At the GFN1-xTB (tight binding) level, ZrTi3O8 [P-4m2] (ε_[001] = +1.5%, uniaxial) shows an E_strain of 0.448 meV per atom and a σ (uniaxial, tension positive) of 0.866 GPa.
According to PBEsol, AgP2 [P2_1/c] ((001) biaxial strain, ε∥ = +2%, ε⊥ = 0) has a directionally averaged hole effective mass (harmonic mean) of 0.284 m₀, an E_strain of 7.721 meV per atom and a mean biaxial stress (tension positive) of 3.218 GPa.
At the r2SCAN level, HfNb2N3 [I4/mmm] ((110) biaxial strain, ε∥ = +1.5%, ε⊥ = 0) shows a DOS within ~0.2 eV of EF of 0.308 states/eV per atom, an E_strain of 10.87 meV per atom and a mean biaxial stress (tension positive) of 9.930 GPa.
At the PBE level, Pb2TiHfO6 [P4/mmm] shows a single-crystal elastic constant C13 of 100.8 GPa, a single-crystal elastic constant C33 of 292.9 GPa and a single-crystal elastic constant C44 of 80.66 GPa.
According to HSEsol, TiSiC2 [Cm] (+1.6% biaxial strain in the (001) plane, other dimensions held) has a calculated band gap Eg of 1.7 eV.
At the EAM (force field) level, dhcp Al (+2.25% shear, axes [1-100] and [11-20]) shows a lowest q = 0 optical phonon frequency ν_opt (minus sign if imaginary) of 67.59 1/cm.
According to PET-OMat-S (machine-learned potential), Ti4CrN3 [P6_3/mmc] has a bulk modulus B of 209 GPa.
According to PBEsol+D3, AgLiSO4 [P6_3] has a heat of formation of -1.4 eV atom⁻¹.
According to SevenNet-0 (machine-learned potential), Cs3CoBr5 [I4/mcm] (-1% (001) biaxial strain) has a volume of 41 Å³ per atom. In the lab, unstrained Cs3CoBr5 (I4/mcm) shows a volume of 37.39 Å³/atom (diffraction).
According to LDA, Pd2Se3S [P2_1] (+1% strain along [010], no Poisson relaxation) (remark: doubtful) has a DOS within ~0.4 eV of EF of 0.253 states/eV per atom.
According to LDA, Mg2Br3I [P3m1] (at 3 GPa) has a volume of 24 Å³ per atom.
According to PBE, WVO4 [P2_1/c] (-0.8% (010) biaxial strain) has a unit cell dimension a of 5.525 Å, a lattice constant b of 4.777 Å, a c-axis lattice parameter of 5.565 Å, a ρ_calc of 7.553 g/cc, a mean distance to the closest neighbouring atom of 1.969 Å and a shortest W–neighbor distance in the first coordination shell of 1.952 Å.